| crystal | space group | system | theory | formation enthalpy [eV/atom] | measured |
|---|---|---|---|---|---|
| BaNd2Fe2O7 | P4_2/mnm | - | r2SCAN+U | -2.86 | - |
| Li2CuO2 | P2_1/c | - | r2SCAN+rVV10 | -1.44 | Li2CuO2 (Immm): formation enthalpy -780.6 kJ/mol (powder, 298 K, HCl solution calorimetry at room temperature) |
| HgO | I4/mmm | - | r2SCAN+rVV10 | -0.32 | HgO (montroydite, Pnma): formation enthalpy -21.71 kcal/mol (red form) |
| Lu(IO3)(SO4) | P-1 | - | r2SCAN+rVV10 | -1.75 | - |
| TlCdZrF7 | Cmcm | - | r2SCAN0 | -3.29 | - |
| L21 Ru2FeSn | - | - | r2SCAN+rVV10 | -0.12 | - |
| NaBeSb | P6_3/mmc | - | r2SCAN meta-GGA | -0.30 | - |
| LuZn2Al2 | Cmmm | - | r2SCAN meta-GGA | -0.31 | - |
| Li2Gd2InSn | P-4m2 | - | r2SCAN meta-GGA | -0.34 | - |
| Ba2HoAuO6 | Fm-3m | - | DFT (PBE) | -2.09 | - |
| LiIrP | P4/nmm | - | r2SCAN meta-GGA | -0.69 | - |
| La2Mn3FeSi4 | P-4m2 | - | r2SCAN meta-GGA | -0.59 | - |
| LiZrCu2P2 | P-3m1 | no spin | r2SCAN meta-GGA | -0.73 | - |
| NdNi4B | P6/mmm | - | DFT (PBE) | -0.42 | - |
| Nb2N3 | Pnma | - | DFT (PBEsol) | -1.12 | - |
| KAgS | Cmcm | - | DFT (PBE) | -0.69 | - |